How well do first-principles methods describe C10H8N14O10 (P-1)?

Volume. Calculations give 10 Å³/atom with r2SCAN+rVV10. In the lab it is 10.41 Å³/atom (173 K, diffraction).